Simulation summary

Calculations on wurtzite CdTe(112̄0) (9.3 Å thick film) with revPBE+D3(BJ) yield a calculated energy gap of 1.74 eV. As measured, CdTe (wurtzite, P63mc) has a band gap of 1.53 eV (nanostructure, micro-photoluminescence).

Calculations on SnSi₃ (Cm, No. 8) with DFT-LDA yield a calculated energy gap of 0.17 eV.

With r2SCAN+rVV10, we obtain for H2CoO2 (P-3m1) a calculated energy gap of 0.00 eV.

With rev-vdW-DF2, we obtain for a two-dimensional crystal of MoSeTe (Pm, No. 6) (1 layer thick) (remark: doubtful: the gap is so narrow that the bands may be crossed or inverted) a calculated energy gap of 0.07 eV.

Calculations on Hg₂SeTe(110) (Pmc2₁, No. 26) (3.9 Å thick film) with DFT-LDA yield a calculated energy gap of 0.86 eV.

With DFT-LDA, we obtain for SnGeSi₅C₅ (Cm, No. 8) a calculated energy gap of 0.00 eV.

With GW (G₀W₀@PBEsol), we obtain for zinc-blende SiGe (F-43m) a calculated energy gap of 0.99 eV. Experiment gives Si0.5Ge0.5 (alloy, amorphous) an optical gap of 1.43 eV (film, hydrogenated a-Si,Ge:H, about 50 at.% Ge, magnetron sputtered, Tauc plot).

With GGA-PBE, we obtain for GeSi₃C₃Sn(010) (Cm, No. 8) (10.3 Å thick film) a calculated energy gap of 0.00 eV.

Calculations on Pt3S2Se4 (C2/m) with PBE+D3(BJ) yield a calculated energy gap of 0.00 eV.

With HSE06@PBE, we obtain for β-PtI₂(010) (12.8 Å thick film) a calculated energy gap of 1.03 eV.

Calculations on a two-dimensional crystal of BiSb₃Se₂Te₄ (Cm, No. 8) (2 monolayers) with optB88-vdW yield a calculated energy gap of 0.49 eV.

Calculations on CdHgSTe(112̄0) (R3m, No. 160) (4.5 Å thick film) with HSE06+D3(BJ)-ATM yield a calculated energy gap of 2.31 eV.

Calculations on a two-dimensional crystal of MnBiSbTe₄ (R3m, No. 160) (1 layer thick) with GGA-PBE yield a calculated energy gap of 0.42 eV.

With r²SCAN, we obtain for Os(112̄0) (P6₃/mmc, No. 194) (12.4 Å thick film) a calculated energy gap of 0.00 eV. Experimentally, bulk Os (P63/mmc) has a band gap of 0 eV (a metal, no gap).

Calculations on a two-dimensional crystal of Sb₂SeTe₂ (R3m, No. 160) (2 monolayers) with PBE+D3(BJ) yield a calculated energy gap of 0.36 eV. Experimentally, bulk Sb2SeTe2 (R-3m) has a band gap of 0.34 eV (296 K, optical transmission).

With GGA-PBE, we obtain for Sr₂CoH₆(111) (Fm3̄m, No. 225) (12.9 Å thick film) a calculated energy gap of 0.00 eV.